DFT results

| Crystal | Space group | System | Functional | Result | experiment |
|---|---|---|---|---|---|
| c-BN | - | +2% biaxial strain in the (001) plane | SevenNet-l3i5 (machine-learned potential) | energy relative to the unstrained cell 10.23 meV/atom; mean in-plane stress, positive in tension 13.57 GPa | - |
| TiZrMoN₃ | I4mm, tetragonal | - | GGA-PBEsol | lowest optical phonon at the zone centre (negative if imaginary) 78.38 cm⁻¹ | - |
| pyrite-type OsS₂ | - | - | GGA-PBEsol | longitudinal speed of sound in a polycrystal 6.619 km/s; transverse speed of sound in a polycrystal 3.939 km/s; elastic Debye temperature 530.0 K | - |
| KBr | Fm-3m, cubic | on the lattice of KCl | GGA-PBEsol | mean distance to the nearest neighbour 3.112 Å; mean distance from the Br site to its 6 nearest neighbours 3.112 Å | - |
| rock-salt ScN | Fm-3m | +2.25% biaxial strain in the (001) plane | PW91 | density of states within about 0.2 eV of the Fermi level 0.019 states/eV per atom; energy relative to the unstrained cell 14.13 meV/atom; mean in-plane stress, positive in tension 8.536 GPa | - |
| Na | C2/m, monoclinic | - | GGA-PBEsol | density of states within about 0.4 eV of the Fermi level 0.467 states/eV per atom; shear modulus (Hill average) 3.42 GPa; Young's modulus (Hill average) 9.02 GPa; energy relative to the bcc structure -2.52 meV/atom; longitudinal speed of sound in a polycrystal 3.458 km/s | Na (bcc, Im-3m): shear modulus = 2.53 GPa (298 K), Young's modulus = 6.8 GPa, longitudinal speed of sound = 3310 m/s |
| K2S | Fm-3m | - | GGA-PBEsol | shear modulus (Hill average) 10.03 GPa; Young's modulus (Hill average) 25.82 GPa; elastic constant C11 36.13 GPa; elastic constant C12 12.15 GPa; elastic constant C44 8.91 GPa | - |
| CdTe | - | - | Stillinger-Weber (force field) | volume 34 Å³ per atom | volume = 34.01 Å³/atom (diffraction) |